[DFT (PBEsol)] Ti3NbZn2 (space group P4/mmm): intrinsic resistivity at 300 K = 48.7 micro-ohm cm
[r2SCAN meta-GGA] IGZO (space group R3m, no. 160), +1% strain applied along the [0001] axis: a-axis length = 3.300 Å, unit cell dimension c = 26.02 Å, ρ_calc = 6.371 g/cm^3, mean distance to the closest neighbouring atom = 1.986 Å, d_min(Ga–first shell) = 1.906 Å, maximum first-shell Ga–neighbour separation r_max = 1.980 Å; vs lab value: InGaZnO4 (amorphous): density 5.9 g/cm³ (film, X-ray reflectivity)
[HISS] WZnAl2 (space group I-4m2), at 15 GPa: volume per atom = 13.4 A^3/atom
[DFT (PBEsol)] HfZr2N (space group C2, no. 5): incompressibility = 149 GPa
[r2SCAN meta-GGA] KAl2F7 (space group Cmmm): lowest optical phonon frequency at Γ (imaginary shown as negative) = -92.59 cm⁻¹, ⟨ε_∞⟩ = 2.049, zero-frequency electronic refractive index (directional average) = 1.431
[HSE12s+SOC] In3Al2As3Sb2 (space group R3m, no. 160), (10-10) in-plane biaxial strain of -1.5%: volume per atom = 28.1 A^3/atom
[r2SCAN meta-GGA] dolomite-type BaB2SnO6, ε_biax = -1.5% in the (0001) plane, all other strains zero: mean distance to the closest neighbouring atom = 1.566 Å, d_min(Sn–first shell) = 2.036 Å, maximum first-shell Sn–neighbour separation r_max = 2.036 Å
[HSE06 hybrid DFT] lanthanum copper oxytelluride (space group P4/nmm, no. 129), constrained to the AcCuOTe lattice (remark: without LO-TO splitting): highest Γ-point phonon frequency = 396 cm⁻¹
[PET-OMAD-S (machine-learned potential)] NaAlS2 (space group R-3m) (remark: without LO-TO splitting): highest Γ-point phonon frequency = 436 cm⁻¹
[r2SCAN meta-GGA] Cu2Ga2S3Se (space group Cm): calculated VBM–CBM gap = 0.52 eV; vs lab value: CuGaS1.5Se0.5 (alloy, I-42d): band gap 2.29 eV (experimental value quoted from Samanta)
[GW (G0W0@PBEsol)] SrTl2O2 (space group R-3m): calculated VBM–CBM gap = 2.03 eV
[DD-r²SCANH] Sr2PtO4 (space group Cmmm, no. 65), constrained to the Ca2PtO4 lattice: calculated smallest valence-to-conduction band gap at the same k-point = 3.702 eV
[DFT (PBEsol)] Ru3Sn2Si (space group Cmmm): Debye temperature from elastic wave velocities = 331.4 K
[OFR2] RbCO3 (space group R-3c), -2.4% biaxial strain in the (11-20) plane (remark: doubtful: the average over energy may be far from the value at the Fermi level itself, and can even change the other way): density of states within about 0.2 eV of the Fermi energy = 1.101 states/eV per atom
[EAM (force field)] Ta2FeCoCu4 (space group Cmmm, no. 65): volume per atom = 12.6 A^3/atom
[QSGW] B3 beryllium sulphide, (110) in-plane biaxial strain of -1%: calculated VBM–CBM gap = 4.86 eV; vs lab value: unstrained BeS (F-43m): band gap 5.5 eV
[SevenNet-0 (machine-learned potential)] Sr3TaVO8 (space group R3m): volume per atom = 15.6 A^3/atom
[DFT (PBEsol)] SrN3Br (space group P2_1/m, no. 11) (remark: doubtful): m_h* (harmonic average over directions) = 1.061 m₀
[r²SCAN+rVV10] Lu5YO9 (space group P3m1): average electron effective mass = 0.45 m₀
[r²SCAN+D4] RaGaO6I (space group P312): average electron effective mass = 0.50 m₀
[DFT (PBEsol)] BeZn3SeTe3 (space group Cm, no. 8): incompressibility = 55 GPa
[GAM] WPtNi (space group P4/nmm, no. 129): heat of formation = -0.02 eV/atom
[SevenNet-l3i5 (machine-learned potential)] Cd2Al2O5 (space group Ima2, no. 46) (remark: without LO-TO splitting): highest Γ-point phonon frequency = 784 cm⁻¹
[DFT (PBEsol)] La2CoSn (space group R3m, no. 160), (11-20) in-plane biaxial strain of +1.6%: calculated VBM–CBM gap = 0.00 eV